Calculated properties

compound  symmetry  case  experiment  method  remark  result
Ni6CoMn8O23F  P1  -  -  r2SCAN  -  calculated least direct gap 0.84 eV
Bi₂ZnZr  I4/mmm, #139  -  -  r2SCAN+rVV10  -  volume 25 Å³/atom
MnF₃  C2/c, #15  gap: HSE06, wavelength: 589, thickness: 500  -  r2SCAN+U with independent particles and HSE06's gap, at long wavelengths  -  long-wave refractive index by independent particles 1.74; long-wave birefringence by independent particles 0.148
InGa3N4  Cm  -  InGa3N4 (alloy, P63mc): band gap = 2.55 eV (film, 105 nm, 295 K, optical transmission)  HSE06  -  calculated least direct gap 2.28 eV
TiMn2  P63/mmc  double counting: fixed, kelvin: 600  -  PBEsol+DMFT at 600 K with a fixed double counting  -  magnetic ions' share of the states at the poorer edge of the gap by DMFT, taken as 0 if there is no gap or a wide band sets it 0.00 %
TaFe₃Se₅  Pc, #7  -  -  r2SCAN+rVV10  -  density 5.79 g/cm³; energy above competing phases 82 meV/atom; cohesive energy 4.55 eV/atom
ZnPtCrO3  P3m1  -  -  r2SCAN+U  the magnetic order is undecided  largest atomic moment 2.47 μB; magnetisation 0.05 T; size of the spin polarisation at Fermi level 0.00 %; lead of parallel spins over the best other order 0.0 meV per magnetic atom
Zr₃Fe₃Mn₂Y₄Sr₄O₂₄(111̄) surface  Cc, #9  -  -  r2SCAN  -  surface energy 1.3 J/m2
BiB₄N₄  P3̄, #147  -  -  vdW-DF3-opt2  -  volume 12 Å³/atom
CuAsTe(011) surface  Pnma, #62  -  -  r2SCAN  -  work function 5.0 eV
MnMo₂Hf  P1, #1  -  -  r2SCAN  -  energy of formation -0.1 eV/atom
ZrAlScSe₅  C2/m, #12  -  -  r2SCAN+rVV10  -  energy of formation -1.5 eV/atom
Ni₁₈O₁₉H₂  R3̄m, #166  -  -  r2SCAN+U+rVV10  -  energy of formation -1.2 eV/atom
MnLa₂BaO₆  Immm, #71  -  -  r2SCAN+U  -  calculated band gap 1.9 eV
SrMo2O4  P21/m  -  -  r2SCAN  -  energy of formation -2.3 eV/atom
RuInO₃  P1̄, #2  -  -  r2SCAN  the magnetic order is undecided  largest atomic moment 0.69 μB; magnetisation 0.20 T; size of the spin polarisation at Fermi level 100 %; lead of parallel spins over the best other order 3 meV per magnetic atom